Computed values

WOBr3 [C2/m] was studied in r²SCAN+rVV10 (remark: without LO-TO splitting), where its highest-frequency Γ mode without LO–TO splitting equals 530 cm^-1.
Within GAM, AlGa2NAs2 [Imm2] (remark: without LO-TO splitting) is found to have a highest-frequency Γ mode without LO–TO splitting of 442 cm^-1.
Within r²SCAN, LiNbO3-type MgTiO3 (-1% [11-20] uniaxial strain) (remark: without LO-TO splitting) is found to have a highest-frequency Γ mode without LO–TO splitting of 800 cm^-1. When unstrained MgTiO3 (R-3) is measured, the highest zone-centre phonon is 714 cm⁻¹ (powder, 293 K, Raman spectroscopy).
ZnGdPtGe2 [I-4m2] (on the lattice of MgGdPtGe2) was studied in r²SCAN (remark: without LO-TO splitting), where its highest-frequency Γ mode without LO–TO splitting equals 236 cm^-1.
Within PBEsol, MgSc2GeO6 [R3] (remark: without LO-TO splitting) is found to have a highest-frequency Γ mode without LO–TO splitting of 649 cm^-1.
Within PET-OMAD-S+D3(BJ) (machine-learned potential), 2H-WSe2 (shear strain of +3.6% between the [11-20] and [1-100] directions) (remark: without LO-TO splitting) is found to have a highest-frequency Γ mode without LO–TO splitting of 313 cm^-1. Measurements on unstrained WSe2 (P63/mmc) find a highest zone-centre phonon of 310 cm⁻¹ (resonant Raman scattering).
Within HSE06, half-Heusler ZrCoAs (-1.2% isotropic strain within the (001) plane) (remark: without LO-TO splitting) is found to have a highest-frequency Γ mode without LO–TO splitting of 268 cm^-1.
CaLaPtCu [Amm2] was studied in PBEsol (remark: without LO-TO splitting), where its highest-frequency Γ mode without LO–TO splitting equals 184 cm^-1.
FeGa2Se4 [P-42m] was studied in LDA (remark: not the ground state; without LO-TO splitting), where its highest-frequency Γ mode without LO–TO splitting equals 267 cm^-1.
Mg6PtIn2 [P-62m] was studied in PBEsol (remark: without LO-TO splitting), where its highest-frequency Γ mode without LO–TO splitting equals 261 cm^-1.
SrPbSn2O6 [R3] ([0001] axis strained by +1.6%, remaining dimensions unchanged) was studied in PBEsol (remark: without LO-TO splitting), where its highest-frequency Γ mode without LO–TO splitting equals 579 cm^-1.
Within r²SCAN+rVV10, SnPbGe2Te6 [P312] (+0.5% isotropic strain within the (0001) plane) (remark: without LO-TO splitting) is found to have a highest-frequency Γ mode without LO–TO splitting of 272 cm^-1.
K6O2S [P-31m] (at 6 GPa) was studied in HSE06 (remark: without LO-TO splitting), where its highest-frequency Γ mode without LO–TO splitting equals 360 cm^-1.
Within PBEsol+D3(BJ), CsH2I [Pmmn] (remark: without LO-TO splitting) is found to have a highest-frequency Γ mode without LO–TO splitting of 3944 cm^-1.
ordered Mg0.2Hg0.2Zn0.6Se [R3m] was studied in PBEsol (remark: without LO-TO splitting), where its highest-frequency Γ mode without LO–TO splitting equals 313 cm^-1.
Within r²SCAN, LaPt2In2B [P4/mmm] (remark: without LO-TO splitting) is found to have a highest-frequency Γ mode without LO–TO splitting of 372 cm^-1.
AgSnGaF6 [P312] (in the NaSnGaF6 lattice) was studied in PBEsol (remark: without LO-TO splitting), where its highest-frequency Γ mode without LO–TO splitting equals 509 cm^-1.
GaAl5PAs5 [P3m1] was studied in GFN1-xTB (tight binding) (remark: without LO-TO splitting), where its highest-frequency Γ mode without LO–TO splitting equals 416 cm^-1.
Within r²SCAN, Ta2GaC MAX phase ([1-100] axis strained by +2.4%, remaining dimensions unchanged) (remark: without LO-TO splitting) is found to have a highest-frequency Γ mode without LO–TO splitting of 662 cm^-1.
chalcopyrite CdSnAs2 (+1.6% biaxial strain in (110), no Poisson relaxation) was studied in MACE-MPA-0+D3(BJ) (machine-learned potential) (remark: without LO-TO splitting), where its highest-frequency Γ mode without LO–TO splitting equals 206 cm^-1.
ordered Mg0.5Zn0.5O [I41/amd] (-2.4% [001] uniaxial strain) was studied in PBEsol (remark: without LO-TO splitting), where its highest-frequency Γ mode without LO–TO splitting equals 540 cm^-1.
Within PBEsol, AuCuAg [P3m1] (remark: without LO-TO splitting) is found to have a highest-frequency Γ mode without LO–TO splitting of 176 cm^-1.
KAl2NbO6 [C2/m] was studied in MACE-MPA-0 (machine-learned potential) (remark: without LO-TO splitting), where its highest-frequency Γ mode without LO–TO splitting equals 867 cm^-1.
Within HSEsol, MnRuZn4 [P4/mmm] (remark: doubtful: it relaxed to a cell whose proportions differ from the given one's by over 8%; without LO-TO splitting) is found to have a highest-frequency Γ mode without LO–TO splitting of 239 cm^-1.
Cu2HgGeS2Se2 [Fmm2] was studied in r²SCAN (remark: without LO-TO splitting), where its highest-frequency Γ mode without LO–TO splitting equals 338 cm^-1.
Within GFN1-xTB (tight binding), Ge5C [P-6m2] (remark: without LO-TO splitting) is found to have a highest-frequency Γ mode without LO–TO splitting of 505 cm^-1.
Within MACE-MPA-0 (machine-learned potential), Zr2Zn3Ge [Pmm2] (remark: without LO-TO splitting) is found to have a highest-frequency Γ mode without LO–TO splitting of 271 cm^-1.
PtPdSi4 [P4/mmm] (at 10 GPa) was studied in HISS (remark: without LO-TO splitting), where its highest-frequency Γ mode without LO–TO splitting equals 469 cm^-1.
Within r²SCAN, Hg3NI3 [Pm] (remark: without LO-TO splitting) is found to have a highest-frequency Γ mode without LO–TO splitting of 522 cm^-1.
ZrSn2S5Se [P3m1] (+1.6% isotropic strain within the (0001) plane) was studied in r²SCAN+D3(BJ) (remark: without LO-TO splitting), where its highest-frequency Γ mode without LO–TO splitting equals 342 cm^-1.
Within PBEsol, Ca2SbF [Pmmn] (remark: without LO-TO splitting) is found to have a highest-frequency Γ mode without LO–TO splitting of 274 cm^-1.
LuHfNO2 [I212121] was studied in MACE-MPA-0 (machine-learned potential) (remark: without LO-TO splitting), where its highest-frequency Γ mode without LO–TO splitting equals 816 cm^-1.